Computed values

| Compound | Symmetry | System | Method | Remark | Result | experimental value |
|---|---|---|---|---|---|---|
| Ba2LaNbO6 | C2/m | [100] axis strained uniaxially by +2% | PET-MAD-S 1.6 (machine-learned potential) | - | elastic strain energy 2.829 meV/atom; uniaxial stress (tension positive) 2.795 GPa | - |
| orthorhombic-I ZrO2 | Pbca | - | DFT-LDA | - | V/N 11 Å³ per atom | ZrO2 (P21/c): volume = 11.88 Å³/atom (diffraction) |
| L12 Pt3In | Pm-3m | - | BEEF-vdW | - | density of states within about 0.2 eV of the Fermi energy 0.819 states/eV per atom; average v_F 3.760 10⁵ m/s | - |
| anti-NiAs-type niobium(III) nitride | - | [1-100] axis strained uniaxially by -1.5% | GGA-PBEsol | - | calculated bandgap 0.0 eV | unstrained NbN (phase not stated): band gap = 0 eV (a metal, no gap) |
| BaMgZnGa2 | I-4m2 | [110] axis strained uniaxially by -1% | DFT-LDA | - | calculated bandgap 0.0 eV | - |
| Ag4Au2TaNbSe3S5 | Pm | - | GGA-PBEsol | - | bulk modulus B_0 31 GPa | - |
| A-lanthanum sesquioxide | - | - | r²SCAN | - | V/N 16 Å³ per atom | La2O3 (Ia-3): volume = 18.62 Å³/atom (diffraction) |
| NaTe | R3m | - | r²SCAN | - | V/N 32 Å³ per atom | - |
| Zr4GaSiC2 | P-6m2 | - | HSE | - | lowest zone-centre optic mode frequency (negative when imaginary) 76.90 1/cm | - |
| NiCu3Ag2 | P-3m1 | [0001] axis strained uniaxially by -1% | PET-OMAD-S (machine-learned potential) | - | elastic strain energy 0.754 meV/atom; uniaxial stress (tension positive) -1.832 GPa | - |
| CaLaAsS | R3m | - | HISS | - | calculated bandgap 1.4 eV | - |
| Ti2ZrVGe2 | P-4m2 | - | TM | - | V/N 17 Å³ per atom | - |
| YClBr2 | C2/m | - | PET-MAD-S 1.6+D3(BJ) (machine-learned potential) | without LO-TO splitting | highest phonon wavenumber at q = 0 (without LO–TO splitting) 263 1/cm | - |
| MgZnO2 | I41/amd | at a pressure of 2.5 GPa | PET-OMAD-S (machine-learned potential) | - | isotropic average of the lattice thermal conductivity tensor at room temperature 13.55 W/(m·K); lattice thermal conductivity perpendicular to the c axis at room temperature 13.44 W/(m·K); c-axis κ_lat at room temperature 13.78 W/(m·K); Tr(κ_L)/3 at room temperature with zero isotopic mass variance 13.74 W/(m·K) | - |
| antifluorite Rh2As | - | - | HSE12 | - | density of states within about 0.2 eV of the Fermi energy 0.241 states/eV per atom; average v_F 11.82 10⁵ m/s | - |
| Ga2AlN3 | I-4m2 | at a pressure of 2.5 GPa | r²SCAN | - | lowest zone-centre optic mode frequency (negative when imaginary) 186.3 1/cm; isotropic average of the lattice thermal conductivity tensor at room temperature 134.1 W/(m·K); lattice thermal conductivity perpendicular to the c axis at room temperature 152.1 W/(m·K); Tr(κ_L)/3 at room temperature with zero isotopic mass variance 148.6 W/(m·K) | - |
| Mg2Pd3Ga | P-3m1 | with the lattice vectors of Mg2Pd3Sn | DFT-LDA | - | density of states within about 0.2 eV of the Fermi energy 0.419 states/eV per atom | - |
| Fr2AgScBr2Cl4 | I4/mmm | - | HSE | - | calculated minimum direct band gap 4.624 eV | - |
| HfSn3S3Se5 | P3m1 | - | DFT-LDA | - | V/N 23 Å³ per atom | - |
| Sr3Co2O6 | I4/mmm | - | GGA-PBEsol | - | density of states within about 0.4 eV of the Fermi energy 0.621 states/eV per atom; spin polarization near the Fermi level -47.11 %; Hill-averaged shear modulus G_H 69.01 GPa; Hill Young's modulus E_H 174.9 GPa; elastic constant C11 219.9 GPa; elastic constant C12 98.74 GPa | - |
| ZnTe | F-43m | +0.8% uniaxial strain along [111] | GGA-PBEsol | doubtful | static dielectric constant κ 12 | unstrained ZnTe (F-43m): static permittivity = 10.1 (300 K) |
| Na2HgSiS3Se | Cm | - | evGW0@PBEsol | - | calculated bandgap 2.4 eV | - |
| Ba5CaSi2O2 | Imm2 | - | HSE | doubtful: it includes the strain energy of another functional's geometry | Ca3SiO–Ba3SiO mixing energy (Imma endmembers as reference) 36.42 meV/atom | - |
| magnesium aluminium oxide spinel | Fd-3m | biaxial ε_∥ = -1%, (110) plane | GGA-PBEsol | - | calculated minimum direct band gap 5.281 eV | - |